{"compound": "Fe3Ni2", "space_group": "Immm", "method": "MEAM (force field)", "remark": "doubtful: it relaxed to a cell whose proportions differ from the given one's by over 8%", "V/N [Å3/atom]": 11.6}
{"compound": "VMn2Si", "space_group": "Fm-3m", "method": "CHGNet 0.3.0 (machine-learned potential)", "V/N [Å3/atom]": 11.4}
{"compound": "In3AlSb3P", "space_group": "Pmm2", "method": "MACE-MPA-0 (machine-learned potential)", "V/N [Å3/atom]": 31.4}
{"compound": "BaSrZrTiO6", "space_group": "F-43m", "method": "SevenNet-0 (machine-learned potential)", "V/N [Å3/atom]": 13.8}
{"compound": "AgReO4 (silver perrhenate)", "space_group": "I41/a", "method": "DFT-PBEsol", "V/N [Å3/atom]": 13.5, "experiment": "volume = 14.18 Å³/atom (297 K, diffraction)"}
{"compound": "TaMo2N3", "space_group": "R32", "method": "DFT-r2SCAN", "V/N [Å3/atom]": 10.4}
{"compound": "IrAgTe4", "space_group": "P21/c", "method": "DFT-PBEsol", "V/N [Å3/atom]": 24.4}
{"compound": "CO2 (carbon dioxide)", "space_group": "P6222", "method": "DFT-r2SCAN", "V/N [Å3/atom]": 8.1, "experiment": "CO2 (Pa-3): volume = 14.82 Å³/atom (150 K, diffraction)"}
{"compound": "InGaN2", "space_group": "P3m1", "method": "DFT-r2SCAN", "V/N [Å3/atom]": 13.4}
{"compound": "In2SeS", "space_group": "P-3m1", "method": "SevenNet-0+D3(BJ) (machine-learned potential)", "V/N [Å3/atom]": 28.0}
{"compound": "cubic ruthenium diselenide", "method": "DFT-PBEsol", "V/N [Å3/atom]": 17.3, "experiment": "volume = 17.41 Å³/atom (diffraction)"}
{"compound": "LiBC5", "space_group": "Amm2", "method": "DFT-PBE", "V/N [Å3/atom]": 9.3}